DFT results

When MgHg3SeTe3 (P4/mmm) is calculated with MACE-MPA-0 (machine-learned potential), the bulk modulus is 44 GPa. We ran SCAN on GaAlAsSb (P3m1) and found that its lowest optical phonon at the zone centre (negative if imaginary) is 72.24 cm⁻¹. When Y2Pd2SiTe (R3m) is calculated with DFT (PBEsol), the energy of formation is -1.02 eV per atom. We ran PBE+D3(BJ) on LaAl2Zn2 (P-3m1) and found that its volume is 22.1 Å³ per atom. Experiment gives LaAl2Zn2 (I4/mmm) a volume of 20.29 Å³/atom (diffraction). We ran DFT (PBEsol) on ZnGePAs (P3m1) and found that its density of states within about 0.2 eV of the Fermi level is 0.111 states/eV per atom, its shear modulus (Hill average) is 34.53 GPa, its Young's modulus (Hill average) is 88.88 GPa, its elastic constant C11 is 126.9 GPa, its elastic constant C12 is 60.08 GPa and its elastic constant C13 is 26.85 GPa. We ran DFT (r2SCAN) on TaNb2AsO10 (Pm) (at 16 GPa) and found that its lattice constant a is 3.788 Å, its lattice constant b is 3.662 Å, its lattice constant c is 12.43 Å, its density is 5.796 g/cm³, its mean distance to the nearest neighbour is 1.811 Å and its shortest distance from Ta to its first shell of neighbours is 1.853 Å. We ran BKS (force field) on low cristobalite (silicon(IV) oxide) (+1.5% shear, axes [110] and [001]) and found that its lowest optical phonon at the zone centre (negative if imaginary) is 102.2 cm⁻¹. We ran PET-OMat-S (machine-learned potential) on Sn5Bi (R-3m) and found that its energy of formation is 0.08 eV per atom. We ran PBE+U on Cu8CrO6 (P6_3cm) and found that its volume is 12.8 Å³ per atom. When Cd2HgS2Se (Imm2) is calculated with DFT (PBE) (remark: doubtful: it includes the strain energy of another functional's geometry), the energy of formation is -0.48 eV per atom. We ran PET-MAD-S 1.6 (machine-learned potential) on A15 Mo3Ga (ε_biax = -2% in the (001) plane) and found that its volume is 14.7 Å³ per atom. In the lab, unstrained Mo3Ga (Pm-3n) shows a volume of 15.06 Å³/atom (30 K, diffraction). When Ti2SiGe (Pmmm) (ε_biax = +2% in the (001) plane) is calculated with SCAN, the density of states within about 0.2 eV of the Fermi level is 0.519 states/eV per atom. We ran DFT (PBEsol) on Cu2OSe (R-3m) and found that its energy of formation is -0.25 eV per atom. We ran SevenNet-0 (machine-learned potential) on rock salt tantalum(IV) carbide (pressure: 3 GPa) and found that its shear modulus (Hill average) is 129.8 GPa, its Young's modulus (Hill average) is 344.2 GPa, its elastic constant C11 is 641.9 GPa, its elastic constant C12 is 172.2 GPa and its elastic constant C44 is 85.37 GPa. Measurements on TaC (B1, Fm-3m) at ambient pressure find a shear modulus of 220 GPa (300 K), a C11 of 550 GPa (single crystal, neutron data), a C12 of 150 GPa (single crystal, neutron data) and a C44 of 190 GPa (single crystal, neutron data). Measurements on TaC (Fm-3m) at ambient pressure find a Young's modulus of 560 GPa. We ran DFT (PBE) on WSiO4 (P-42_1m) (remark: without LO-TO splitting) and found that its top optical phonon is 847 cm⁻¹. When TiSiC2 (P3m1) (ε_biax = +1% in the (0001) plane) is calculated with DFT (PBEsol) (remark: doubtful), the hole mass (harmonic mean over directions) is 1.439 m_e.